Task: estimate the r2SCAN result for monoclinic Sr₂Ga₂SiO₇ (P2₁).
Answer: averaged Sr self-IFC 112 N/m, averaged Ga self-IFC 391 N/m, averaged Si self-IFC 738 N/m and averaged O self-IFC 264 N/m

Task: estimate the r2SCAN result for rhombohedral Cu₂Cr₃SnS₈ (R3̄m) (T = 300 K).
Answer: median mean free path (MFP) of heat-conducting phonons 260 nm, κ-weighted median phonon speed 2.9 km/s and median τ of heat-carrying phonons 73 ps

Task: estimate the r2SCAN result for monoclinic Pb₂Cu(BO₃)₂ (P2₁/c) (T = 300 K).
Answer: cutoff frequency for 50% of the phonon heat transport in 100 nm grains 39 cm-1 and cutoff frequency for 90% of the phonon heat transport in 100 nm grains 243 cm-1

Measurements on LaLuO3 (Pnma) find an optical gap of 5.6 eV (at an unstated temperature, on a single crystal).
Task: estimate the r2SCAN result for rhombohedral LaLuO₃ (R3̄c).
Answer: calculated min. direct gap 4.35 eV

Task: estimate the r2SCAN+rVV10 result for monoclinic Ba₂TiSe₄ (P2₁/m) (T = 600 K).
Answer: lattice thermal conductivity 0.47 W/m-K, k_L (no isotope scattering) 0.48 W/m-K, κ_lat (grain size 100 nm) 0.43 W/m-K, lattice thermal diffusivity α_L 0.36 mm²/s, C_V 1.32 MJ/(m³ K) and specific-heat-weighted anharmonic phonon linewidth in percent of frequency 7.8

Task: estimate the r2SCAN+rVV10 result for orthorhombic Ga₅As₃Se₃ (Pmm2) (T = 600 K).
Answer: median group speed of heat-carrying modes in the direction of poorest heat conduction 1.4 km/s and median phonon lifetime (heat-carrying modes, minimum-κ direction) 25 ps

Task: estimate the r2SCAN result for Na3Mg(CO3)2Cl (Fd-3).
Answer: phonon free energy F_ph(50 K) 87 meV atom⁻¹, phonon free energy F_ph(100 K) 86 meV atom⁻¹, phonon free energy F_ph(200 K) 75 meV atom⁻¹, phonon free energy F_ph(298 K) 58 meV atom⁻¹, phonon free energy F_ph(600 K) -28 meV atom⁻¹ and phonon free energy F_ph(1000 K) -195 meV atom⁻¹

Q: What does r2SCAN give for hexagonal YPt₄In₄ (P6₃/mmc)?
A: The percentage lattice strain Δa/a at 1% volume dilatation is 0.33 and the percentage change in lattice constant c for a volume change of 1% is 0.34.

Q: What does r2SCAN give for monoclinic Sc₂S₃ (C2/c) (T = 600 K)?
A: The phonon frequency at which cumulative κ_lat reaches 50% of the total is 62 cm-1 and the phonon frequency at which cumulative κ_lat reaches 90% of the total is 175 cm-1.

Q: What does r2SCAN with spin–orbit coupling give for hole transport in orthorhombic Hg₂BeTe₃ (Cmc2₁) (remark: The undoped crystal's own electrons and holes change the coefficient by 10 μV/K or more up to 10¹⁸ per cm³ at 900 K, and the second set's often at heavier doping and lower temperature too. Those values hang on the gap, and on giving electrons and holes the same relaxation time. r2SCAN usually makes a gap too narrow. HSE06 gives these bands a gap of 0.93 eV)?
A: The max. power factor/τ (Seebeck magnitude ≥ 100 μV/K, T = 300 K) is 3.4 ×10¹⁰ W/(m K² s).

Q: What does r2SCAN with spin–orbit coupling give for electron transport in monoclinic SrYAgS₃ (C2/m)?
A: The S (900 K, doping 1e+18 cm⁻³) is -551 μV K⁻¹, the S (900 K, doping 1e+19 cm⁻³) is -357 μV K⁻¹ and the S (900 K, doping 1e+20 cm⁻³) is -173 μV K⁻¹.

Task: estimate the r2SCAN result for orthorhombic Ag₂Se (Pnma).
Answer: root mean square displacement (RMSD) of Ag along the crystallographic a axis at 298 K 0.171 Å, rms displacement of Ag along the b axis at 298 K 0.151 Å, rms thermal displacement of Ag atoms parallel to c at 298 K 0.155 Å, root mean square displacement (RMSD) of Se along the crystallographic a axis at 298 K 0.129 Å, rms displacement of Se along the b axis at 298 K 0.125 Å and rms thermal displacement of Se atoms parallel to c at 298 K 0.131 Å